Simulation summary

At the r2SCAN level, La2Pd2ZnSn (space group Pc) shows a volume of 24 Å³/atom. At the optB88-vdW level, TaMoS4 (space group P-6m2) (+1% isotropic strain within the (0001) plane) shows a volume of 19 Å³/atom. At the r2SCAN level, PbAl2TiO6 (space group R32) (6 GPa) shows a volume of 10 Å³/atom. According to PBE, rhombohedral lithium niobate (space group R3c) has a volume of 11 Å³/atom. In experiments on it, the volume is 10.62 Å³/atom (300 K, diffraction).